First-principles data

orthorhombic CaTi2O5 (space group Pmmn) / DFT (PBEsol) / unit-cell parameter a: 3.585 Å / cell parameter along the b axis: 11.58 Å / unit-cell edge length c: 4.895 Å / crystallographic density D_x: 3.527 g/cc / mean nearest-neighbor separation: 1.874 Å
C40 vanadium disilicide (space group P6222), +1.2% uniaxial strain along [11-20] / CHGNet 0.3.0 (machine-learned potential) / atomic volume: 12.8 Å^3/atom; vs lab value: unstrained VSi2 (P6422): volume 12.82 Å³/atom (diffraction)
MgCd2ZnSe4 (space group R3m) / hybrid DFT (HSE06) / lowest optical phonon frequency at Γ (imaginary shown as negative): 31.66 cm^-1
trigonal ScGaAl2N4 (space group P3m1) / DFT (r2SCAN) / lowest optical phonon frequency at Γ (imaginary shown as negative): 115.0 cm^-1 / lattice thermal conductivity at 300 K, averaged over x, y and z: 73.18 W m-1 K-1 / basal-plane (⊥ c) lattice thermal conductivity at T = 300 K: 93.40 W m-1 K-1 / κ_L,c(300 K): 32.73 W m-1 K-1 / isotopically pure lattice thermal conductivity κ_pure at 300 K, averaged over x, y and z: 74.85 W m-1 K-1